First-principles data

At the r2SCAN level, GaRuO4 in P21/c shows a bulk modulus of 225 GPa. According to r2SCAN, ThRu2B2 in Fddd has a bulk modulus of 203 GPa. According to r2SCAN, orthorhombic Pb2MgO3 in Pnma has a bulk modulus of 27 GPa. At the r2SCAN+D4 level, SbTe2Se6 in C2/m shows a bulk modulus of 29 GPa. According to r2SCAN, K2SnO3 in Pnma has a bulk modulus of 52 GPa. According to r2SCAN+rVV10, trigonal CuSn2Sb3 in P-3m1 has a bulk modulus of 64 GPa. According to r2SCAN, O′3-Na3Ni2SbO6 has a bulk modulus of 120 GPa. According to r2SCAN+rVV10, tetragonal ZnBeTe2 in I-42d has a bulk modulus of 57 GPa. According to r2SCAN+U, orthorhombic Ni2AlO2(BO3) in Pbam has a bulk modulus of 205 GPa. At the r2SCAN+U level, monoclinic NaMn6(P3O10)(P2O7)2 in P21/m shows a bulk modulus of 94 GPa. According to r2SCAN, orthorhombic Ba2InGaO5 in Imma has a bulk modulus of 111 GPa. According to r2SCAN, orthorhombic TlCu2O2 in Imma has a bulk modulus of 62 GPa. At the r2SCAN+rVV10 level, tetragonal PbTeO3 in P41 shows a bulk modulus of 44 GPa. According to r2SCAN+rVV10, trigonal Co2PtTe6 in P-31m has a bulk modulus of 56 GPa. According to r2SCAN+rVV10, orthorhombic HfTe5 in Cmcm has a bulk modulus of 25 GPa. According to r2SCAN, cubic YZr3N in Pm-3m has a bulk modulus of 114 GPa. According to r2SCAN, cubic ZrTa24W7 in Fm-3m has a bulk modulus of 218 GPa. According to r2SCAN+rVV10, trigonal Ga2Al4O9 in P-3c1 has a bulk modulus of 253 GPa. At the r2SCAN level, LaSbS3 in P21/c shows a bulk modulus of 16 GPa. According to r2SCAN, TaPd5Be4 in P4/mmm has a bulk modulus of 196 GPa. According to r2SCAN+rVV10, Cu3Ga3Te4Se2 in C2 has a bulk modulus of 62 GPa. According to r2SCAN, orthorhombic SrCuN in Pnma has a bulk modulus of 74 GPa. At the r2SCAN level, cubic ScRh3 in Pm-3m shows a bulk modulus of 205 GPa. At the r2SCAN+U level, orthorhombic FePO4 in Pbca shows a bulk modulus of 7 GPa. Experiment gives FePO4 (P3121) a bulk modulus of 24.2 GPa (high-pressure neutron powder diffraction).